TaSi2 (P6/mmm); GGA-PBEsol; density: 9.103 g/cm³; mean distance to the nearest neighbour: 2.554 Å; lattice constant a: 4.358 Å; lattice constant c: 2.630 Å; shortest distance from Ta to another atom: 2.630 Å [experiment: TaSi2 (P6222): density = 9.1 g/cm³ (ceramic, 298 K)]
NbRb2Cl6 (Fm-3m); GGA-PBEsol; density: 3.230 g/cm³; mean distance to the nearest neighbour: 2.647 Å; lattice constant a: 9.933 Å; mean distance from the Nb site to its 6 nearest neighbours: 2.400 Å [experiment: a = 10.074 Å (300 K, powder X-ray diffraction)]
Al3CuNi3Fe (P4mm); GGA-PBE; density: 6.614 g/cm³; mean distance to the nearest neighbour: 2.470 Å; lattice constant a: 2.912 Å; lattice constant c: 11.14 Å; mean distance from the Cu site to its 14 nearest neighbours: 2.644 Å
AlGaO3 (R-3c); GGA-PBE; density: 5.046 g/cm³; mean distance to the nearest neighbour: 1.861 Å; lattice constant a: 4.996 Å; lattice constant c: 13.22 Å; mean distance from the Ga site to its 3 nearest neighbours: 1.844 Å